Computed values

| formula | symmetry | system | method | remark | result | measured |
|---|---|---|---|---|---|---|
| gamma-MoC | P-6m2 | - | DFT-PBE | - | DOS within ~0.2 eV of EF 0.215 states/eV per atom; average Fermi velocity 5.524 10⁵ m/s | - |
| NaLuTi2O6 | Amm2 | - | PBEsol+U | - | me* 1.41 m_0 | - |
| fcc Co | - | biaxial ε∥ = +2.4%, (001) plane | DFT (r2SCAN) | - | DOS within ~0.2 eV of EF 0.675 states/eV per atom; average Fermi velocity 5.176 10⁵ m/s; spin polarization near EF -62.60 %; maximum local spin moment 1.910 μB; strain energy per atom 8.834 meV atom⁻¹; avg. in-plane stress (+ = tension) 4.939 GPa | Co (cubic close-packed (fcc), nanocrystalline, Fm-3m): ordered moment = 1.8 μB (film, 21.6 nm, for Co, 300 K, SQUID magnetometry) |
| K3Cl2Br | I4/mmm | +3% uniaxial deformation along [110], cell otherwise fixed | PET-OMAD-S (machine-learned potential) | - | lowest q = 0 optical phonon frequency ν_opt (minus sign if imaginary) 39.75 cm⁻¹ | - |
| ordered SrHf0.5Ti0.5O3 | Fm-3m | - | MACE-MPA-0 (machine-learned potential) | - | volume 13.2 Å³/atom | - |
| ZrSnSe4 | C2/m | - | r2SCAN+D3(BJ) | doubtful | DOS within ~0.2 eV of EF 0.150 states/eV per atom | - |
| PbTiS3 | Pm-3m | - | DFT (LDA) | - | volume 20.3 Å³/atom | - |
| ordered Hf0.5Zr0.5N | P-6m2 | -0.5% [1-100] uniaxial strain | PET-OMAD-S (machine-learned potential) | - | volume 11.5 Å³/atom | - |
| A15 Cr3Pt | - | starting from the Pm-3n structure | DFT (r2SCAN) | - | DOS within ~0.2 eV of EF 1.456 states/eV per atom; ΔE (vs. P63/mmc phase) -4.03 meV atom⁻¹ | - |
| zinc-blende CdS | F-43m | +1.5% biaxial strain in the (111) plane | HSE06@PBE | - | calculated minimum direct energy gap 1.779 eV | unstrained CdS (zincblende, F-43m): band gap = 2.4 eV (300 K, direct) |
| Gd2GaAl2 | Fdd2 | - | PBE+U | - | net magnetic moment μ 3.05 Bohr magnetons per atom | - |
| CoPdSbAs | Pmm2 | biaxial ε∥ = -1.2%, (001) plane | DFT-PBEsol | - | DOS within ~0.2 eV of EF 0.557 states/eV per atom; strain energy per atom 2.614 meV atom⁻¹; avg. in-plane stress (+ = tension) -2.037 GPa | - |
| GeSi2O6 | C222 | - | DFT (LDA) | - | me* 0.68 m_0 | - |
| YMn2O4 | C2/c | - | DFT-PBE | not the ground state | unit-cell parameter a 8.908 Å; b-axis length 8.713 Å; lattice parameter c 6.370 Å; calculated density 4.735 g cm⁻³; mean nearest-neighbour (NN) spacing 2.021 Å; conventional unit cell angle β 131.8 deg | - |
| MoSeTe | P-3m1 | biaxial ε∥ = -1.2%, (0001) plane | rev-vdW-DF2 | - | unit-cell parameter a 3.377 Å; lattice parameter c 13.64 Å; calculated density 7.457 g cm⁻³; mean nearest-neighbour (NN) spacing 2.603 Å; shortest center-to-vertex distance in the Se coordination polyhedron 2.546 Å; longest Se bond length in the first coordination shell 2.546 Å | - |
| Si2GeC | Cm | +2% [010] uniaxial strain | MACE-MPA-0 (machine-learned potential) | doubtful: it relaxed to a cell whose proportions differ from the given one's by over 8% | strain energy per atom 1.766 meV atom⁻¹; tension-positive uniaxial stress 1.841 GPa | - |